Calculated properties

[r2SCAN+rVV10] FN3O2S [Cc]: atomic volume = 13.6 Å³ per atom
[r²SCAN] S2Sc4Sn [Cmcm]: atomic volume = 20.5 Å³ per atom
[r²SCAN] Th3P4-type Nd3S4: atomic volume = 22.6 Å³ per atom [experiment: volume = 22.13 Å³/atom (diffraction)]
[r²SCAN] V2MoMnB4 [Pmm2]: atomic volume = 9.2 Å³ per atom
[HSE] O4Zn2Zr [P4322]: atomic volume = 11.9 Å³ per atom
[HSE06+D3] K2PtO2 [Immm]: atomic volume = 16.3 Å³ per atom
[r2SCAN+rVV10] Ag2HgSe2 [C2/m]: atomic volume = 24.6 Å³ per atom
[r²SCAN] CNbV2 [P63/mmc]: atomic volume = 12.8 Å³ per atom
[HSE] BiO3Sc [R3c]: atomic volume = 13.9 Å³ per atom [experiment: BiO3Sc (C2): volume = 13.73 Å³/atom (diffraction)]
[r²SCAN] Ni6TiW [P-6m2]: atomic volume = 11.5 Å³ per atom
[r²SCAN] CaPbTe2 [I41/amd]: atomic volume = 33.9 Å³ per atom
[r2SCAN+rVV10] CsLiTe2Zn [I-4m2]: atomic volume = 30.7 Å³ per atom
[r2SCAN+rVV10] Al2Se2Te [I41md]: atomic volume = 28.2 Å³ per atom
[r²SCAN] CoGe4Tc [I4/mcm]: atomic volume = 14.8 Å³ per atom
[r²SCAN] AgSb3Sn2 [Cc]: atomic volume = 34.1 Å³ per atom
[HSE] Rb3Ta(O2)4 [I-42m]: atomic volume = 17.3 Å³ per atom [experiment: volume = 16.76 Å³/atom (diffraction)]
[r²SCAN] AuC3Hf2Zr2 [P63/mmc]: atomic volume = 14.7 Å³ per atom
[r2SCANh] O6Sc3Y [P21/m]: atomic volume = 11.4 Å³ per atom
[r2SCAN+rVV10] Pd3Te8 [R-3]: atomic volume = 25.2 Å³ per atom
[r²SCAN] HfMo2 [Fd-3m]: atomic volume = 17.9 Å³ per atom [experiment: volume = 17.97 Å³/atom (diffraction)]
[r²SCAN] AlGa3Ti2 [I-4m2]: atomic volume = 15.4 Å³ per atom
[r²SCAN] Al3NiRu2 [Cmmm]: atomic volume = 12.8 Å³ per atom
[r²SCAN] Sc2CoCuSn2 [P-4m2]: atomic volume = 20.0 Å³ per atom
[r²SCAN] Ca2In3Pd4 [C2/m]: atomic volume = 21.7 Å³ per atom